First-principles data

Crystal & Space group & System & Method & Remark & Result & experiment \\
\hline
HNiS$_{2}$ & Cmcm, #63 & - & LDA (VWN) & - & DOS within ~0.2 eV of E$_{F}$ 0.317 states/eV per atom & - \\
PbGe & F$\bar{4}$3m, #216 & - & PET-OMat-S (machine-learned potential) & - & polycrystalline shear modulus in the Voigt-Reuss-Hill approximation 22.12 GPa; VRH Young's modulus 54.05 GPa; c$_{11}$ 54.80 GPa; c$_{12}$ 21.16 GPa; c$_{44}$ 26.57 GPa & - \\
In$_{6}$BP$_{5}$As$_{2}$ & I4mm, #107 & - & DFT-r2SCAN & - & enthalpy of formation 0.05 eV atom⁻¹ & - \\
PbClBr & P4/nmm, #129 & - & DFT (LDA) & - & static ε$_{r}$ 25.6 & - \\
L12 Ni$_{3}$Fe & Pm$\bar{3}$m, #221 & - & DFT-r2SCAN & - & DOS within ~0.2 eV of E$_{F}$ 0.598 states/eV per atom; spin polarization P close to the Fermi level -56.45 %; highest spin magnetic moment among all atomic sites 3.168 μB & ordered moment = 3.1 μB (single crystal, for Fe, 300 K, atomically ordered, neutron scattering) \\
PdNi$_{3}$Si$_{4}$ & Pm, #6 & - & MACE-MPA-0 (machine-learned potential) & - & compression modulus 159 GPa & - \\
W$_{2}$CuAl$_{5}$ & P4/mmm, #123 & uniaxial strain ∥ [100]: -0.8% & DFT-r2SCAN & - & lattice parameter c 8.187 angstrom; ρ 8.152 g/cm³; nearest-neighbor distance averaged over all atoms 2.654 angstrom; shortest Cu–X distance (X in the first shell) 2.654 angstrom; largest Cu–ligand distance in the first coordination shell 2.720 angstrom; average Poisson strain 0.258 % & - \\
TiV$_{4}$Mo & F$\bar{4}$3m, #216 & uniaxial strain ∥ [001]: -1.6% & CHGNet 0.3.0 (machine-learned potential) & - & strain energy 0.835 meV per atom; uniaxial stress (+ tensile, − compressive) -1.008 GPa & - \\
Nb$_{2}$Ti$_{2}$CN$_{3}$ & Cmmm, #65 & - & PET-MAD-S 1.6 (machine-learned potential) & - & enthalpy of formation -1.42 eV atom⁻¹ & - \\
W2S3Se & Imm2 & - & rev-vdW-DF2 & - & enthalpy of formation -0.86 eV atom⁻¹ & - \\
Al$_{4}$SbAs$_{3}$ & P$\bar{4}$3m, #215 & - & DFT-PBEsol & - & enthalpy of formation -0.32 eV atom⁻¹ & - \\
HgZnAl$_{6}$ & P4/mmm, #123 & under biaxial strain of -1.2% in the (110) plane & DFT-PBEsol & doubtful & strain energy 2.556 meV per atom & - \\
Fe$_{2}$P & Fm$\bar{3}$m, #225 & at the lattice parameters of Ir$_{2}$P & DFT-PBEsol & - & DOS within ~0.2 eV of E$_{F}$ 1.492 states/eV per atom; ⟨v$_{F}$⟩ 2.190 10⁵ m/s; spin polarization P close to the Fermi level -74.04 %; highest spin magnetic moment among all atomic sites 1.386 μB; direction-averaged ω$_{p}$ 4.356 eV; ρ × λ (directional average) 7.823 10⁻¹⁶ Ω m² & unstrained Fe2P (P-62m): ordered moment = 2.2 μB (for Fe, the largest, at the site with five P neighbours, by neutron diffraction) \\
fluorite-type SiO$_{2}$ & - & - & rVV10 & - & calculated minimum direct band gap 2.017 eV & SiO2 (P42/mnm): optical gap = 8.75 eV (single crystal, 290 K, optical absorption threshold) \\
Zr$_{2}$TlC & P6$_{3}$/mmc, #194 & - & DFT (LDA) & - & DOS within ~0.2 eV of E$_{F}$ 0.291 states/eV per atom & - \\
TiRh$_{2}$Al & P4/mmm, #123 & - & DFT (LDA) & - & calculated band-gap energy 0.00 eV & - \\
In2Ga2NAs3 & R3m & - & PET-OMat-S (machine-learned potential) & without LO-TO splitting & highest phonon wavenumber at q = 0 (without LO–TO splitting) 468 cm⁻¹ & - \\
CaMg2Sb2 & P-3m1 & -1.2% uniaxial strain along [1-100] & PBE+D3 & - & hole conductivity effective mass (directional harmonic mean) 0.202 mₑ; strain energy -0.955 meV per atom; uniaxial stress (+ tensile, − compressive) -0.818 GPa & - \\
TaVMoC$_{2}$ & R3m, #160 & uniaxial strain ∥ [1$\bar{1}$00]: +1.5% & DFT-r2SCAN & - & average Poisson strain -0.378 % & - \\
Sc$_{2}$BiAlO$_{6}$ & R3, #146 & - & SevenNet-0 (machine-learned potential) & - & compression modulus 152 GPa & - \\
rock-salt ZrN & Fm$\bar{3}$m, #225 & - & DFT-PBE & - & average volume per atom 12.1 Å³/atom & volume = 11.99 Å³/atom (diffraction) \\
PtNi$_{4}$Zn$_{5}$ & C2/m, #12 & uniaxial strain ∥ [100]: -1.5% & DFT-PBE & doubtful & total DOS at the Fermi energy 0.253 states/eV per atom & - \\
Ga$_{5}$P$_{3}$As$_{2}$ & Cm, #8 & - & DFT-HSE06 & - & calculated minimum direct band gap 2.269 eV & GaP0.6As0.4 (alloy, F-43m): smallest direct gap = 2.16 eV (polycrystal, 1e+17 carriers per cm³, 300 K, electroreflectance) \\
HfSb & Pm$\bar{3}$m, #221 & - & CHGNet 0.3.0 (machine-learned potential) & without LO-TO splitting & highest phonon wavenumber at q = 0 (without LO–TO splitting) 63 cm⁻¹ & - \\